Calculated properties

| crystal | space group | functional | remark | result | experiment |
|---|---|---|---|---|---|
| kieserite-type FeSO4·H2O | - | r2SCAN+U, at 300 K with vibrations | - | volume 10.3 Å³/atom | volume 10.10 Å³/atom (113 K, diffraction) |
| TbVO4 | I4_1/amd, #141 | optB88-vdW | - | elastic constant C33 308 GPa; elastic constant C44 45.7 GPa; elastic constant C66 15.9 GPa | C66 13.1 GPa |
| zinc-blende GaSb | - | vdW-DF3-opt2 | without LO-TO splitting | top optical phonon 213 cm-1 | highest zone-centre phonon 226 cm⁻¹ (by Raman scattering, on a bulk sample) |
| L12 TiRh3 | - | r²SCAN | - | lattice constant a 3.821 Å | a = 3.845 Å (AuCu3 type) |
| KPb2Cl5 | P2_1/c, #14 | HSEsol | it relaxed far from the starting structure | bulk modulus 25 GPa | - |
| β-LiAl | - | optB86b-vdW | - | volume 16.0 Å³/atom | - |
| CsSmGeSe4 | P2_12_12_1, #19 | MS2 | - | energy of formation -1.25 eV/atom | - |
| HoIr2 | Fd-3m | AM05 | - | volume 17.3 Å³/atom | volume 17.51 Å³/atom (diffraction) |
| chalcopyrite CdGeAs2 | I-42d, #122 | r2SCAN+D4 | - | energy of formation -0.14 eV/atom | formation enthalpy -64.8 kJ/mol |
| spinel ZnMn2O4 | - | r2SCAN+rVV10 | - | cohesive energy 4.90 eV per atom | - |
| hcp Mg | P63/mmc | LAK | - | isotropic shear modulus 25.1 GPa; isotropic Young's modulus 62.9 GPa; isotropic Poisson's ratio 0.251; elastic constant C11 77.7 GPa; elastic constant C12 31.2 GPa; elastic constant C13 21.3 GPa | shear modulus 17 GPa (approximate engineering value), Young's modulus 45 GPa (hexagonal), Poisson's ratio 0.291, C11 59.7 GPa (experimental value quoted from the AIP Handbook), C12 25 GPa (hexagonal, single crystal, 293 K, isothermal), C13 21.7 GPa (single crystal, 298 K, adiabatic, ultrasonic pulse) |
| YNi2B2C | I4/mmm, #139 | revTPSS | - | lattice constant a 3.510 Å; lattice constant c 10.343 Å | a = 3.527, c = 10.553 Å (100 K) |